Simulation summary

crystal, space group, theory, remark, formation enthalpy [eV atom⁻¹], expt.
Hg7S2Se2Te3, R3m, PET-OMat-S+D3(BJ) (machine-learned potential), -, -0.1, -
GaAl5N5P, R3, r2SCAN+D3(BJ), doubtful: it includes the strain energy of another functional's geometry, -1.2, -
Y2TaNbSi2, P-4m2, r²SCAN, -, -0.7, -
ZnIn3AsSe4, P1, PBEsol+D3(BJ), -, -0.4, -
Sr3AsBi, Pmmn, SCAN+rVV10, -, -1.2, -
NaAgC2, P4/mmm, LDA, -, 0.6, -
LiAgTeBr6, R3, PET-MAD-S 1.6+D3(BJ) (machine-learned potential), -, -0.9, -
γ-titanium monoaluminide, -, PBEsol, -, -0.4, formation enthalpy = -72.7 kJ/mol
SrMgGa2Al, I-4m2, PBEsol, -, -0.4, -
Pb3SnO, Pm-3m, r²SCAN, -, -0.3, -
Cs5CuAs2, R-3m, PET-OMat-S (machine-learned potential), -, -0.3, -
MgHg2ZnTe4, R3m, optB88-vdW, -, -0.4, -
MgBe3S2Te2, Amm2, PET-OMAD-S (machine-learned potential), -, -0.7, -
AuAlSe2O8, C2/m, SevenNet-0 (machine-learned potential), -, -1.0, -
InAl3Sb4, Cm, HSE06, -, -0.3, -
YScCdAg, F-43m, LDA, -, -0.3, -
Hf4TeSe3, C2, r²SCAN, -, -1.1, -
LiAlSe2, P-4m2, r2SCAN+rVV10, -, -1.1, -
titanium digermanide (TiGe2), I4/mmm, SOGGA11, -, -0.4, -
Ge2TiNbO6, R3, rVV10, -, -2.3, -
WRhCu4, F-43m, SCAN, -, 0.2, -
LaPtZn2, R3m, MACE-MPA-0 (machine-learned potential), -, -0.7, -
K4AuCl3, Pm-3m, AM05, -, -1.4, -
Cd2HgS2Se, P1, HSE06+D3(BJ), -, -0.6, -